First-principles data

1. orthorhombic SnSiGe₂ [Imm2, orthorhombic], (110) surface plane, 11.8 Å film, hydrogen-capped: HSE computed VBM–CBM gap 1.5 eV
2. rhombohedral tin sesquisulfide [R3̄, rhombohedral]: DSH computed VBM–CBM gap 0.9 eV; vs measured: Sn2S3 (Pnma): band gap 1.09 eV
3. tetragonal Ti₄Pt₅Zn intermetallic [P4/mmm, tetragonal], (110) surface plane, 7.9 Å film: HSE computed VBM–CBM gap 0.0 eV
4. trigonal K₂Mg₂Si₂O₇ [P3̄1m, trigonal], (101̄0) surface plane, 4.4 Å film: GGA-PBEsol computed VBM–CBM gap 3.0 eV
5. orthorhombic Zr₂Pd₂Au intermetallic [Cmcm, orthorhombic], (001) surface plane, 4.9 Å film: r2SCAN+D3(BJ)-ATM+SOC computed VBM–CBM gap 0.0 eV
6. cubic tantalum [Im3̄m, cubic], (001) surface plane, 11.5 Å film: HSEsol computed VBM–CBM gap 0.0 eV; vs measured: bulk Ta (Im-3m): band gap 0 eV (a metal, no gap)
7. trigonal magnesium beryllium phosphide MgBe₂P₂ [P3̄m1, trigonal], (112̄0) surface plane, 12.7 Å film: GW (G0W0 from PBEsol) computed VBM–CBM gap 1.6 eV
8. RhIr3 [Fmmm]: SCAN+rVV10 computed VBM–CBM gap 0.0 eV
9. Zr2Ti3RuN6 [C2/m], (010) surface, 13.8 Å film: r2SCAN+D3(BJ) computed VBM–CBM gap 0.0 eV
10. monoclinic iron oxide Fe₅O₈ [C2/m, monoclinic], (110) surface plane, 14.3 Å film: HSE (remark: doubtful: the run may have ended in a false, metastable or unconverged electronic or spin state) computed VBM–CBM gap 0.0 eV
11. orthorhombic yttrium hafnium oxide Y₂HfO₅ [Cmcm, orthorhombic], (001) surface plane, 10.8 Å film: r²SCAN computed VBM–CBM gap 3.7 eV
12. tetragonal ThAsS [P4/nmm, tetragonal], (101) surface plane, 14.3 Å film: r2SCAN+D4 computed VBM–CBM gap 0.0 eV
13. cubic MgScAu₂ intermetallic [Fm3̄m, cubic], (110) surface plane, 11.7 Å film: HSE computed VBM–CBM gap 0.0 eV
14. rhombohedral Ca₄RhAg₃ intermetallic [R3̄m, rhombohedral], (101̄0) surface plane, 4.4 Å film: r²SCAN computed VBM–CBM gap 0.0 eV
15. rhombohedral Ga₄BP₄Sb [R3m, rhombohedral], (112̄0) surface plane, 3.8 Å film: GGA-PBEsol computed VBM–CBM gap 1.3 eV
16. monoclinic Ca₄Cd₂AsPSb₂ [Cm, monoclinic]: SCAN+rVV10 computed VBM–CBM gap 1.0 eV
17. orthorhombic Pd₂Al intermetallic [Pnma, orthorhombic], (100) surface plane, 8.1 Å film: HSE computed VBM–CBM gap 0.0 eV
18. monoclinic TaSn₄S₅Se₅ [Cm, monoclinic], free-standing 2D crystal, 2 layers: r2SCAN+D3(BJ) computed VBM–CBM gap 0.0 eV
19. trigonal potassium lithium manganese chloride KLiMnCl₆ [P312, trigonal]: PBEsol+DMFT computed VBM–CBM gap 1.9 eV
20. tetragonal scandium titanium tin nitride Sc₂Ti₂Sn₂N [I4/mmm, tetragonal]: PBEsol+DMFT computed VBM–CBM gap 0.0 eV
21. tetragonal Sc₃TiIr₄ intermetallic [P4/mmm, tetragonal], (110) surface plane, 4.4 Å film: BLYP computed VBM–CBM gap 0.0 eV
22. LiMgN [F-43m], (110) surface, 8.8 Å film: GW (G0W0 from r2SCAN) computed VBM–CBM gap 2.9 eV; vs measured: bulk LiMgN (alloy, Fm-3m): band gap 3.2 eV (photoacoustic spectroscopy)
23. orthorhombic Ta₅W₆Mo intermetallic [Immm, orthorhombic]: HSE computed VBM–CBM gap 0.0 eV
24. monoclinic Pt₃Au₂Cu₄ intermetallic [C2/m, monoclinic]: GGA-PBEsol computed VBM–CBM gap 0.0 eV